We ran GGA-PBE on TiCoPd3Si10 (R3m) and found that its crystal density is 5.001 g/cc, its mean NN distance is 2.440 Å, its a-axis lattice constant is 3.785 Å, its lattice parameter c is 56.76 Å and its average distance from the Pd site to its 8 nearest neighbors is 2.547 Å.

We ran GGA-PBE on Hg4SeTe3 (P3m1) and found that its crystal density is 7.414 g/cc, its mean NN distance is 2.819 Å, its a-axis lattice constant is 4.638 Å and its average distance from the Hg site to its 4 nearest neighbors is 2.844 Å.

We ran rev-vdW-DF2 on Ag4NCl (P-6m2) and found that its crystal density is 7.912 g/cc, its mean NN distance is 2.563 Å, its a-axis lattice constant is 4.303 Å, its lattice parameter c is 6.294 Å and its average Ag-site bond length (first coordination sphere) is 2.717 Å.

We ran r²SCAN+D3(BJ) on Al2SeS (P3m1) and found that its crystal density is 2.949 g/cc, its mean NN distance is 2.373 Å, its a-axis lattice constant is 3.646 Å, its lattice parameter c is 32.28 Å and its average distance from the Al site to its 4 nearest neighbors is 2.423 Å.

When indium oxide (P-3m1) is calculated with GGA-PBEsol, the crystal density is 7.474 g/cc, the mean NN distance is 2.157 Å, the a-axis lattice constant is 3.419 Å, the lattice parameter c is 6.093 Å and the average distance from the In site to its 7 nearest neighbors is 2.304 Å. In the lab, In2O3 (phase not stated) shows a density of 7.179 g/cm³ (cubic).

When Y2GaAlN4 (Cmmm) is calculated with GGA-PBEsol, the crystal density is 5.558 g/cc and the mean NN distance is 2.097 Å.

When InB3N2P2 (Cm) is calculated with r²SCAN+D3(BJ), the crystal density is 3.752 g/cc, the mean NN distance is 1.673 Å, the a-axis lattice constant is 16.50 Å, the unit-cell parameter b is 2.593 Å, the lattice parameter c is 5.085 Å and the angle between the a and c axes of the conventional cell is 105.3 deg.

We ran GGA-PBEsol on gold (I4/mmm) and found that its crystal density is 18.83 g/cc, its mean NN distance is 2.839 Å, its a-axis lattice constant is 3.430 Å, its lattice parameter c is 2.952 Å and its average distance from the Au site to its 14 nearest neighbors is 3.024 Å. In the lab, Au (Fm-3m) shows a density of 19.3 g/cm³ (pure).

We ran PBE+D3(BJ) on Ta4SSe7 (P3m1) and found that its crystal density is 8.724 g/cc, its mean NN distance is 2.573 Å, its a-axis lattice constant is 3.410 Å, its lattice parameter c is 24.74 Å and its average distance from the Ta site to its 6 nearest neighbors is 2.580 Å.

When Hg6ZnS7 (I-4m2) is calculated with DFT-LDA, the crystal density is 7.423 g/cc, the mean NN distance is 2.482 Å, the a-axis lattice constant is 4.053 Å, the lattice parameter c is 40.66 Å and the average distance from the Hg site to its 4 nearest neighbors is 2.521 Å.

We ran GGA-PBE on Rb2AgCrF6 (Fm-3m) (-2% strain applied along the [110] axis) and found that its crystal density is 4.416 g/cc, its mean NN distance is 2.209 Å, its minimum distance from F to its nearest neighbors is 1.939 Å, its maximum distance from F to its first-shell neighbors is 1.942 Å and its ⟨ε_⊥⟩ is 0.735 %.

When CaFe2OS2 (Pmmn) is calculated with GGA-PBEsol, the crystal density is 3.891 g/cc, the mean NN distance is 2.075 Å, the a-axis lattice constant is 3.542 Å, the unit-cell parameter b is 9.111 Å, the lattice parameter c is 6.133 Å and the average distance from the Ca site to its 2 nearest neighbors is 2.267 Å.

When LiBaTiH6 (F-43m) is calculated with GGA-PBE, the crystal density is 2.668 g/cc, the mean NN distance is 2.006 Å, the a-axis lattice constant is 7.902 Å and the average distance from the Ba site to its 12 nearest neighbors is 2.795 Å.

When zinc-blende technetium mononitride is calculated with GGA-PBE, the crystal density is 7.798 g/cc, the mean NN distance is 1.978 Å, the a-axis lattice constant is 4.568 Å and the d_min(Tc–any atom) is 1.978 Å.

When Au2AgIn (Amm2) is calculated with r²SCAN, the crystal density is 13.90 g/cc, the mean NN distance is 2.897 Å, the a-axis lattice constant is 4.750 Å, the unit-cell parameter b is 5.935 Å, the lattice parameter c is 10.46 Å and the average distance from the In site to its 12 nearest neighbors is 2.969 Å.

We ran r²SCAN on B3AsSb2 (I-4m2) and found that its crystal density is 5.836 g/cc, its mean NN distance is 2.192 Å, its a-axis lattice constant is 3.607 Å, its lattice parameter c is 15.34 Å and its average distance from the B site to its 4 nearest neighbors is 2.212 Å.

When SnGe3C4 (P3m1) is calculated with GGA-PBEsol, the crystal density is 6.203 g/cc, the mean NN distance is 1.990 Å, the a-axis lattice constant is 3.308 Å, the lattice parameter c is 10.87 Å and the average distance from the Ge site to its 4 nearest neighbors is 2.003 Å.

We ran GGA-PBEsol on HfTa3Se8 (I-42m) and found that its crystal density is 8.734 g/cc, its mean NN distance is 2.592 Å, its a-axis lattice constant is 6.319 Å, its lattice parameter c is 12.89 Å and its average Ta-site bond length (first coordination sphere) is 2.648 Å.

When Cu2SnO4 (Pbam) is calculated with GGA-PBEsol, the crystal density is 6.658 g/cc, the mean NN distance is 2.023 Å, the a-axis lattice constant is 4.981 Å, the unit-cell parameter b is 9.925 Å, the lattice parameter c is 3.126 Å and the average distance from the Cu site to its 6 nearest neighbors is 2.120 Å.

When rock-salt niobium nitride is calculated with GGA-PBE, the crystal density is 8.280 g/cc, the mean NN distance is 2.205 Å, the a-axis lattice constant is 4.410 Å and the d_min(Nb–any atom) is 2.205 Å. In experiments on it, the density is 8.47 g/cm³ (cubic, 298 K) and a = 4.394 Å (NaCl type, 298 K).

We ran GGA-PBEsol on CsCl-type cesium iodide (Pm-3m) and found that its crystal density is 4.715 g/cc, its mean NN distance is 3.902 Å, its a-axis lattice constant is 4.506 Å and its average distance from the Cs site to its 8 nearest neighbors is 3.902 Å. In the lab, it shows a density of 4.51 g/cm³ (298 K, unactivated) and a = 4.568 Å (CsCl structure, 299 K).

We ran rev-vdW-DF2 on AlBAs2 (Pmma) and found that its crystal density is 3.609 g/cc, its mean NN distance is 2.068 Å, its a-axis lattice constant is 7.104 Å, its unit-cell parameter b is 3.655 Å, its lattice parameter c is 6.650 Å and its average As-site bond length (first coordination sphere) is 2.016 Å.

We ran GGA-PBEsol on Ba2CeWS6 (P4/mmm) and found that its crystal density is 5.280 g/cc, its mean NN distance is 2.650 Å, its a-axis lattice constant is 4.992 Å, its lattice parameter c is 9.984 Å and its average distance from the W site to its 6 nearest neighbors is 2.450 Å.

We ran GGA-PBE on Pb2TiTaO6 (P4/mmm) and found that its crystal density is 9.327 g/cc, its mean NN distance is 2.157 Å, its a-axis lattice constant is 4.033 Å, its lattice parameter c is 8.093 Å and its average distance from the Ti site to its 6 nearest neighbors is 2.022 Å.

When NiTa2O6 (P42/mnm) is calculated with GGA-PBE, the crystal density is 8.220 g/cc, the mean NN distance is 2.002 Å, the a-axis lattice constant is 4.784 Å, the lattice parameter c is 9.119 Å and the average distance from the Ni site to its 6 nearest neighbors is 2.097 Å. In the lab, it shows a = 4.722, c = 9.15 Å (tri-rutile, powder, diffraction).

We ran GGA-PBE on Na (P63/mmc) and found that its crystal density is 1.029 g/cc, its mean NN distance is 3.743 Å, its a-axis lattice constant is 3.743 Å, its lattice parameter c is 6.118 Å and its average distance from the Na site to its 12 nearest neighbors is 3.744 Å. In experiments on it, the density is 1.009 g/cm³ (hcp, 5 K, X-ray) and a = 3.767, c = 6.154 Å (α, hP2, below 36 K).

When Hf3ZrC4 (Pm-3m) is calculated with GGA-PBEsol, the crystal density is 11.35 g/cc, the mean NN distance is 2.311 Å, the a-axis lattice constant is 4.621 Å and the average distance from the Zr site to its 6 nearest neighbors is 2.311 Å.

When HgMnSSe (R3m) is calculated with GGA-PBEsol, the crystal density is 7.531 g/cc, the mean NN distance is 2.572 Å, the a-axis lattice constant is 3.281 Å, the lattice parameter c is 26.01 Å and the average distance from the Hg site to its 6 nearest neighbors is 3.281 Å.

We ran r²SCAN on Sr2SnZrO6 (Fm-3m) and found that its crystal density is 5.766 g/cc, its mean NN distance is 2.215 Å, its a-axis lattice constant is 8.214 Å and its average distance from the Sn site to its 6 nearest neighbors is 2.040 Å.

We ran rev-vdW-DF2 on Sn2Mo2S7Se (P3m1) and found that its crystal density is 4.936 g/cc, its mean NN distance is 2.517 Å, its a-axis lattice constant is 3.497 Å, its lattice parameter c is 23.27 Å and its average distance from the Mo site to its 6 nearest neighbors is 2.471 Å.

When AlB5As6 (Amm2) is calculated with rev-vdW-DF2, the crystal density is 3.791 g/cc, the mean NN distance is 1.992 Å, the a-axis lattice constant is 7.251 Å, the unit-cell parameter b is 3.477 Å, the lattice parameter c is 18.44 Å and the average As-site bond length (first coordination sphere) is 1.990 Å.

We ran GGA-PBEsol on CaMgAgN (F-43m) and found that its crystal density is 4.608 g/cc, its mean NN distance is 2.793 Å, its a-axis lattice constant is 6.451 Å and its average distance from the Ca site to its 8 nearest neighbors is 2.793 Å.